{"compound": "Hf3ZrO", "space_group": "P-1", "system": "(211) surface", "method": "DFT (r2SCAN)", "electron work function [eV]": 3.4}
{"compound": "Ca2AlO3Br", "space_group": "P4/nmm", "method": "DFT (r2SCAN)", "formation energy per atom [eV/atom]": -3.1}
{"compound": "(210)-oriented AlSb surface", "method": "r2SCAN+rVV10", "surface energy [J m⁻²]": 1.0}
{"compound": "orthorhombic ScCoAl", "space_group": "Cmcm", "method": "DFT (r2SCAN)", "volume [Å3/atom]": 16}
{"compound": "tetragonal Y6In3O2", "space_group": "I4/mmm", "method": "DFT (r2SCAN)", "bulk modulus K [GPa]": 70}
{"compound": "ZrSi2-type HfGe2", "method": "DFT (r2SCAN)", "width of the energy window where the principal components of Re ε differ in sign [eV]": 0.00, "CIELAB chroma": 3, "L* colour parameter": 80, "color coordinate a*": 1, "CIE 1976 colour parameter b*": 3, "lowest plasma energy Ep over electric-field directions [eV]": 2.45}
{"compound": "monoclinic Ga2AlTe3", "space_group": "C2/m", "method": "HSE06+D3", "isotropic average of κl at 300 K in the absence of isotopic disorder (HSE06 Boltzmann transport calculation) [W/(m K)]": 4.80}
{"compound": "Na2Mn3O7", "space_group": "P-1", "method": "r2SCAN+U", "remark": "without scattering by spins", "average lattice thermal conductivity of the isotopically pure crystal at 300 K (BTE, r2SCAN+U) [W/(m K)]": 7.89}
{"compound": "tetragonal CuAlBr4", "space_group": "P-42c", "method": "DFT (r2SCAN)", "volume [Å3/atom]": 29, "expt.": "volume = 29.04 Å³/atom (293 K, diffraction)"}
{"compound": "orthorhombic Cu2InS3", "space_group": "Fdd2", "method": "DFT (r2SCAN)", "remark": "without scattering by electrons; metallic, and in good metals electrons carry most of the heat; the lattice part leaves out scattering by electrons, so may be too high", "r2SCAN-BTE orientationally averaged lattice thermal conductivity at 300 K in the isotopically pure limit [W/(m K)]": 10.85}
{"compound": "tetragonal Sr4CaGe3", "space_group": "I4/mcm", "method": "DFT (r2SCAN)", "net spin moment [Bohr magnetons per atom]": 0.0}
{"compound": "rhombohedral Cs2Zr(BO3)2", "space_group": "R-3m", "method": "optB86b-vdW", "net spin moment [Bohr magnetons per atom]": 0.0}
{"compound": "(001)-oriented orthorhombic Sr2OSe surface", "space_group": "Pmmn", "method": "DFT (r2SCAN)", "ionisation energy [eV]": 4.3}
{"compound": "D03 Ti3Nb", "method": "DFT (r2SCAN)", "volume [Å3/atom]": 18}
{"compound": "orthorhombic ZnSnN2", "space_group": "Pna21", "method": "Boltzmann equation in r2SCAN+rVV10", "fraction of the phonon thermal conductivity carried by interband tunneling at 300 K (r2SCAN BTE) [%]": 0.50, "lattice thermal conductivity anisotropy ratio κ_max/κ_min at 300 K (BTE, r2SCAN)": 1.04, "lowest directional κL at 300 K (r2SCAN, phonon BTE) [W/(m K)]": 46.71, "mean relative phonon linewidth at 300 K (BTE, r2SCAN) [%]": 0.38, "BTE-calculated mean phonon thermal conductivity κph at 300 K using the r²SCAN functional [W/(m K)]": 47.49}
{"compound": "tetragonal SrNi2Ge2", "space_group": "I4/mmm", "method": "r2SCAN, with independent particles", "film extinction coefficient at 193 nm": 1.54, "193 nm refractive index (RI) of the film": 1.57}
{"compound": "triclinic K4SnO4", "space_group": "P-1", "method": "DFT (r2SCAN)", "calculated density [g/cm^3]": 3.13, "signed distance to the hull of all other phases (positive above) [meV/atom]": -99, "cohesive energy Ec [eV/atom]": 3.68, "expt.": "density = 3.12 g/cm³"}
{"compound": "monoclinic Mg2Sn2As3P", "space_group": "C2", "method": "DFT (r2SCAN)", "bulk modulus K [GPa]": 56}
{"compound": "monoclinic Ga2O3", "space_group": "C2/m", "system": "temperature: 300", "method": "Boltzmann equation in PET-MAD, on a structure that the potential relaxed and DFT didn't", "MLIP-BTE ⟨κ_lat⟩ at 300 K [W/(m K)]": 15.91, "maximum directional lattice thermal conductivity κ_lat at T = 300 K (BTE with MLIP force constants) [W/(m K)]": 20.42, "MLIP-BTE phonon thermal conductivity at 300 K, minimised over all directions [W/(m K)]": 11.08, "ratio of largest to smallest principal lattice thermal conductivity at 300 K from the phonon Boltzmann equation with a machine-learnt potential": 1.84, "direction-averaged LTC in the isotopically pure limit at 300 K (MLP-based phonon BTE) [W/(m K)]": 16.08, "average phonon broadening relative to mode frequency at 300 K from the BTE with a machine-learning force field [%]": 1.41, "expt.": "Ga2O3 (β, C2/m): thermal conductivity = 21 W/(m K)"}
{"compound": "4H-ZnS", "method": "DD-RSH-CAM with spin-orbit coupling", "theoretical band gap [eV]": 4.1, "expt.": "band gap = 3.85 eV (4H)"}
{"compound": "trigonal AlGeTe3", "space_group": "P-31m", "method": "r2SCAN+rVV10", "G-modulus [GPa]": 17, "elastic modulus (E) [GPa]": 42}
{"compound": "1T-ZrSe2", "space_group": "P-3m1", "method": "r2SCAN+rVV10", "r2SCAN-BTE phonon thermal conductivity at 300 K, maximised over all directions [W/(m K)]": 11.03}
{"compound": "orthorhombic Li2CdGeSe4", "space_group": "Pmn21", "system": "temperature: 300", "method": "Boltzmann equation in PET-MAD, on a structure that the potential relaxed and DFT didn't", "MLIP-BTE ⟨κ_lat⟩ at 300 K [W/(m K)]": 3.44, "maximum directional lattice thermal conductivity κ_lat at T = 300 K (BTE with MLIP force constants) [W/(m K)]": 4.08, "MLIP-BTE phonon thermal conductivity at 300 K, minimised over all directions [W/(m K)]": 2.37, "ratio of largest to smallest principal lattice thermal conductivity at 300 K from the phonon Boltzmann equation with a machine-learnt potential": 1.72, "direction-averaged LTC in the isotopically pure limit at 300 K (MLP-based phonon BTE) [W/(m K)]": 3.53, "average phonon broadening relative to mode frequency at 300 K from the BTE with a machine-learning force field [%]": 1.50}
{"compound": "monoclinic Mg2GeSiN4", "space_group": "Pc", "method": "DFT (r2SCAN)", "G-modulus [GPa]": 102, "elastic modulus (E) [GPa]": 256}
{"compound": "cubic BeTe", "space_group": "F-43m", "method": "r2SCAN+rVV10, from the elastic constants", "longitudinal elastic wave velocity of the polycrystalline aggregate [km s⁻¹]": 4.83, "polycrystalline shear wave velocity vs [km s⁻¹]": 2.91, "Debye characteristic temperature from elastic data [K]": 338}
{"compound": "Na3BeAlSi2O8", "space_group": "P21212", "method": "DFT (r2SCAN)", "G-modulus [GPa]": 52, "elastic modulus (E) [GPa]": 128}
{"compound": "AlMo4S8", "space_group": "F-43m", "method": "hybrid DFT (HSE06)", "theoretical band gap [eV]": 1.0}
{"compound": "monoclinic TaSe4", "space_group": "C2/c", "method": "r2SCAN+rVV10", "calculated density [g/cm^3]": 6.87, "signed distance to the hull of all other phases (positive above) [meV/atom]": 42, "cohesive energy Ec [eV/atom]": 4.40, "N(EF) [per eV per atom]": 0.21}
{"compound": "trigonal Mg2Ni2Ta2O9", "space_group": "P-3c1", "method": "Meep, on r2SCAN+U with the gap of HSE06", "WGP ER (λ = 248 nm) [dB]": 1.0, "wire-grid transmission for the passed polarisation at 248 nm [%]": 97}
{"compound": "rhombohedral Rb2Sn2O3", "space_group": "R-3m", "method": "AMSET without the carriers' screening of phonons (r2SCAN's bands fitted to HSE06's, with spin-orbit coupling)", "fraction of electron scattering due to polar phonons in the pure crystal at 900 K [%]": 98, "ratio of the maximum n-type power factor along the best axis to the worst-axis power factor at the same carrier concentration (AMSET, 900 K)": 1.2, "AMSET power factor at 900 K and optimal electron doping along the most favourable axis [μW/(cm K²)]": 6.6, "electrical conductivity at an electron concentration of 10¹⁹ cm⁻³ and 900 K (AMSET) [S/cm]": 14, "AMSET-calculated mobility at 900 K for an electron concentration of 10¹⁹ cm⁻³ [cm² V⁻¹ s⁻¹]": 9}
{"compound": "monoclinic BaBiO3", "space_group": "C2/m", "method": "r2SCAN+rVV10", "calculated density [g/cm^3]": 7.99, "signed distance to the hull of all other phases (positive above) [meV/atom]": -23, "cohesive energy Ec [eV/atom]": 4.74, "expt.": "BaBiO3 (orthorhombic): density = 7.88 g/cm³"}
{"compound": "orthorhombic Ti3TaC4", "space_group": "Cmmm", "method": "DFT (r2SCAN)", "calculated density [g/cm^3]": 7.44, "signed distance to the hull of all other phases (positive above) [meV/atom]": 3, "cohesive energy Ec [eV/atom]": 7.51, "N(EF) [per eV per atom]": 0.21}